orthorhombic Co-Pt-Ni compound Co6PtNi [Pmm2]; MACE-MPA-0 (machine-learned potential); mean atomic volume: 11.6 Å³/atom
cubic Ag-Ga compound AgGa [Pm-3m]; HSE06 (remark: doubtful: it includes the strain energy of another functional's geometry); formation energy: 0.08 eV/atom
tetragonal W-Ru compound WRu8 [I4/mmm]; PBEsol (remark: without LO-TO splitting); top zone-centre optical mode: 232 cm^-1
RaCr2Bi2 [I4/mmm], +2% biaxial strain in the (110) plane, other dimensions held; HSE06; computed band gap E_g: 0.00 eV
monoclinic S4 Se6 Ti5 [C2/m], C2/m atomic arrangement with 53% mixed pairs; rev-vdW-DF2; formation energy: -1.28 eV/atom
monoclinic C6H4ClNO [P2_1], at 1.5 GPa; r²SCAN+D3(BJ); mean atomic volume: 10.1 Å³/atom
carbon dioxide-III [Cmce], at 4 GPa; LDA; mean atomic volume: 10.5 Å³/atom [expt.: CO2 (Pa-3) at ambient pressure: volume = 14.82 Å³/atom (150 K, diffraction)]
KZnBi [P4/nmm]; optB88-vdW; formation energy: -0.31 eV/atom